SeO3 (P-421c): calculated and measured properties

Lattice constant c: calculated: r2SCAN+D3(BJ) 5.073 Å | lab: 5.28 Å (diffraction)